DFT results

According to HSE, Zn2Cd2S2SeTe in C2 (1 + 1 superlattice) has a strong-absorption onset (α = 10 μm⁻¹) of 3.546 eV, a R at 589 nm of 20.16 %, an optical constant n at 589 nm of 2.629, an imaginary part of the refractive index at 589 nm of 0.030, an optical constant n at 193 nm of 2.510 and an imaginary part of the refractive index at 193 nm of 1.759.

According to r²SCAN, BiSc in P6_3/mmc has a theoretical band gap of 0.00 eV.

At the HSE level, ordered IrSnSe0.5S0.5 in Pc (SL with (m, n) = (2, 2)) shows a mean nearest-neighbour (NN) distance of selenium for a coordination number of 4 of 2.511 Å and a mean nearest-neighbour (NN) distance of sulfur for a coordination number of 4 of 2.450 Å.

According to GGA-PBEsol, B2AsP in P-4m2 (SL with (m, n) = (1, 1)) has a conduction-band effective mass of 0.34 m0.

According to GGA-PBEsol, C15 NbCr2 in Fd-3m has a theoretical band gap of 0.00 eV.

At the HSE level, ordered FeCo2Al0.5Ga0.5 in P4/mmm (SL with (m, n) = (1, 1)) shows a theoretical band gap of 0.00 eV.

According to MACE-MPA-0 (machine-learned potential), ZnNi2Fe2Ta in Imm2 (SL with (m, n) = (1, 1)) has a bulk modulus of 190 GPa.

According to HSE, Pd4AlHfCd2 in P4/nmm (SL with (m, n) = (2, 2)) has a D(E) averaged from about 0.4 eV below to about 0.4 eV above EF of 0.365 states/eV per atom.

At the HSE level, SnLa3Mg2 in Cmmm shows a theoretical band gap of 0.00 eV.

At the SevenNet-l3i5+D3(BJ) (machine-learned potential) level, AlInSe3 in R3m shows an elastic constant C44 of 8.51 GPa, a max. Γ phonon freq. (computed cell) of 418.6 cm⁻¹ and a Poisson's ratio (Hill) of 0.313.

According to r²SCAN, AmOBr in P4/nmm has a volume of 21.7 Å3/atom. Experimentally, AmOBr (P4/nmm) has a volume of 20.20 Å³/atom (diffraction).

According to rSCAN, NiSnBi2 in P3m1 has a theoretical band gap of 0.00 eV.